First-principles data

With r²SCAN+U, we obtain for Ni2NaSbO6 [#146] a volumetric mass density of 5.62 g/cm³ and a ΔE vs. competing phases of 100 meV atom⁻¹.

Calculations on ScMn2 [Cmcm] with r2SCAN yield a volumetric mass density of 5.12 g/cm³, a ΔE vs. competing phases of 7 meV atom⁻¹, a crystal binding energy relative to isolated atoms of 3.63 eV atom⁻¹ and a density of states at the Fermi energy of 0.76 per eV per atom.

With HSE06+D3, we obtain for platinum(IV) oxide [#162] a calculated energy gap of 1.66 eV. Experiment gives PtO2 (P-3m1) a band gap of 1.8 eV (nanostructure, quoted from Jin et al.).

With r²SCAN+D4, we obtain for SiI3F5 [#8] a calculated energy gap of 1.53 eV.

Calculations on elpasolite YNaCs2Br6 [#225] with r²SCAN+rVV10 yield a calculated minimum direct band gap of 4.69 eV.

With r2SCAN, we obtain for Cu3SbSe3 [R-3] a formation energy of -0.14 eV atom⁻¹. When Cu3SbSe3 (Pnma) is measured, the formation enthalpy is -164 kJ/mol (powder, 298 K, EMF).

Calculations on RuReCrP [#82] with r2SCAN yield a volumetric mass density of 11.76 g/cm³, a crystal binding energy relative to isolated atoms of 5.47 eV atom⁻¹ and a density of states at the Fermi energy of 0.577 per eV per atom.

With DD-r²SCANH with spin-orbit coupling, we obtain for B4 magnesium selenide an E_g^dir − E_g (DD-r2SCANH) of 0.00 eV.

With r2SCAN, we obtain for MnVP [#189] a volumetric mass density of 6.28 g/cm³, a ΔE vs. competing phases of 10 meV atom⁻¹, a crystal binding energy relative to isolated atoms of 4.51 eV atom⁻¹ and a density of states at the Fermi energy of 0.51 per eV per atom.

Calculations on AuNa3S2 [#167] with PBE yield a modulus of rigidity (G) of 13.5 GPa and a Young's modulus of elasticity of 35 GPa.

With HSE06, we obtain for ZnBa2As2 [#72] a formation energy of -1.11 eV atom⁻¹.

Calculations on selenium(IV) chloride [#217] with r²SCAN+D4 yield a cell volume per atom of 27.5 Å^3/atom. Measurements on SeCl4 (C2/c) find a volume of 27.18 Å³/atom (diffraction).